Computed values

When a sheet of Bi2Pd (space group I4/mmm) (4 layers) is calculated with vdW-DF-cx, the workfunction is 3.72 eV.
We ran DFT (LDA) on the (100) surface of FeNiB2 (space group Pmn21) (9.2 Å film) (remark: doubtful) and found that its workfunction is 5.42 eV.
When the YAl2N3(10-10) surface (space group P-3m1, No. 164) (10.8-Å-thick slab) is calculated with DFT (PBE), the workfunction is 3.67 eV.
When the C11b niobium disilicide(001) surface (16.4-Å-thick slab) is calculated with DFT (PBE), the workfunction is 4.19 eV. Experimentally, NbSi2 (P6222) has a work function of 4.34 eV.
We ran optB86b-vdW on the K2Au3(100) surface (space group Immm, No. 71) (9.7-Å-thick slab) (remark: doubtful) and found that its workfunction is 3.00 eV.
When the (001) surface of rock-salt NbC (space group Fm-3m) (9.0 Å film) is calculated with DFT (PBE), the workfunction is 3.55 eV. Experimentally, NbC (Fm-3m) has a work function of 4.1 eV.
We ran PBE+SOC on a (110) film of HfRu (about 9 Å thick) and found that its workfunction is 4.04 eV.
We ran DFT (PBE) on the SrAu2(11-20) surface (space group P6/mmm, No. 191) (12.0-Å-thick slab) and found that its workfunction is 3.53 eV.
When the Sc2AlN3(001) surface (space group Immm, No. 71) (4.6-Å-thick slab) is calculated with DFT (PBEsol), the workfunction is 3.25 eV.
When a (100)-oriented slab of Hf4PtCd (approximately 12 Å in thickness, {001}-oriented in the parent tetragonal frame, niobium in place of the outermost hafnium) is calculated with DFT (PBE), the workfunction is 4.06 eV.
When the (010) surface of Ti3MoN2 (space group Imm2) (6.3 Å film) is calculated with DFT (PBE), the workfunction is 3.51 eV.
When a 2D sheet of ReMoW2S8 is calculated with DFT (r2SCAN), the workfunction is 4.32 eV.
When a 2D sheet of Hf2TiSe6 (space group R-3, No. 148) (thickness of 2 layers) is calculated with DFT (LDA), the workfunction is 5.60 eV.
When a 2D sheet of YCBr (space group C2/m, No. 12) (thickness of 2 layers) is calculated with r2SCAN+rVV10, the workfunction is 4.55 eV.
When the PtNiSi2(100) surface (space group Pmn21, No. 31) (5.2-Å-thick slab) is calculated with DFT (PBE), the workfunction is 4.80 eV.
We ran DFT (PBEsol) on the B19 WIr(100) surface (space group Pmma, No. 51) (4.4-Å-thick slab) and found that its workfunction is 5.02 eV.
We ran DFT (PBEsol) on a (110)-oriented slab of CoFe (approximately 12 Å thick, with Al on the outermost Fe sites) and found that its workfunction is 4.70 eV.
We ran DFT (PBEsol) on the LaIrSi3(100) surface (space group I4mm, No. 107) (4.3-Å-thick slab) and found that its workfunction is 4.22 eV.
We ran DFT (LDA) on the CoNiAl2(110) surface (space group P4/mmm, No. 123) (6.1-Å-thick slab) (remark: doubtful) and found that its workfunction is 4.83 eV.
When the Sr2LaTaAs4(100) surface (space group C2/m, No. 12) (21.4-Å-thick slab) is calculated with revPBE, the workfunction is 1.63 eV.
When the TaNb2Al9(001) surface (space group Immm, No. 71) (11.5-Å-thick slab) is calculated with DFT (PBEsol), the workfunction is 4.40 eV.
We ran rVV10 on a (001)-oriented slab of lead sulfide (approximately 12 Å thick, with Hg on the outermost Pb sites) and found that its workfunction is 5.67 eV.
When a (110)-oriented slab of MgTiAgTl (approximately 10 Å thick, with Pb on the outermost Tl sites) is calculated with DFT (r2SCAN) (remark: doubtful), the workfunction is 4.04 eV.
When the D0a MoNi3(100) surface (6.3-Å-thick slab) is calculated with DFT (r2SCAN), the workfunction is 5.02 eV.